In experiments on HgF2 (Fm-3m), the volume is 14.17 Å³/atom (diffraction). When cubic mercury(II) fluoride (space group Fm-3m) is calculated with PET-OMAD-S (machine-learned potential), the average volume per atom is 14.1 Å³/atom.
When monoclinic PdTa2P3F3 (space group Cm) is calculated with r²SCAN+rVV10, the average volume per atom is 16.0 Å³/atom.
In experiments on Mn (I-43m) at ambient pressure, the volume is 12.21 Å³/atom (298 K, diffraction). We ran PET-OMat-S (machine-learned potential) on cubic manganese metal (space group Im-3m) (at 6 GPa) and found that its average volume per atom is 10.7 Å³/atom.
When orthorhombic lanthanum dialuminide (space group Cmmm) is calculated with DFT-PBEsol, the average volume per atom is 22.6 Å³/atom.
We ran DFT-PBE on tetragonal CsLaP2O7 (space group P4/mmm) and found that its average volume per atom is 12.8 Å³/atom.
We ran DFT-PBEsol on rhombohedral ordered ScAl0.5Ga0.5O3 (space group R3) (-1.2% biaxial strain in the (0001) plane) and found that its average volume per atom is 10.0 Å³/atom.
Measurements on SiC (F-43m) find a volume of 10.35 Å³/atom (diffraction). When β-carborundum is calculated with RPBE, the average volume per atom is 10.7 Å³/atom.
When Al4HfZrC5 (space group R3m) (+1.5% uniaxial strain along [11-20]) is calculated with MACE-MPA-0 (machine-learned potential), the average volume per atom is 12.2 Å³/atom.
Experimentally, unstrained BiSbO4 (C2/c) has a volume of 12.86 Å³/atom (293 K, diffraction). When orthorhombic bismuth antimonate (space group Cmmm) (+1.6% uniaxial strain along [010]) is calculated with PET-MAD-S 1.6 (machine-learned potential), the average volume per atom is 14.5 Å³/atom.
We ran PET-MAD-S 1.6 (machine-learned potential) on hexagonal TaZn2 (space group P63/mmc) (-1% biaxial strain in the (0001) plane) and found that its average volume per atom is 14.4 Å³/atom.
When SnSe2 (P-3m1) is measured, the volume is 25.64 Å³/atom (diffraction). When orthorhombic tin(IV) selenide (space group Ibam) is calculated with r²SCAN+rVV10, the average volume per atom is 32.6 Å³/atom.
We ran GFN1-xTB (tight binding) on rhombohedral ordered In0.6Ga0.4P0.8As0.2 (space group R3m) and found that its average volume per atom is 24.7 Å³/atom.
We ran DFT-PBEsol on trigonal SnGeSi (space group P-3m1) (-1.5% uniaxial strain along [11-20]) and found that its average volume per atom is 25.2 Å³/atom.
As measured, CsPbI2Br (P21/m) at ambient pressure has a volume of 48.16 Å³/atom (295 K, diffraction). When CsPbI2Br (space group P4/mmm) (at 4 GPa) is calculated with DFT-PBEsol, the average volume per atom is 39.6 Å³/atom.
We ran PET-OMat-S (machine-learned potential) on orthorhombic CoNiGe2 (space group Pmn21) and found that its average volume per atom is 13.4 Å³/atom.
When Au3CuSn4 (space group P-3m1) is calculated with revPBE, the average volume per atom is 23.6 Å³/atom.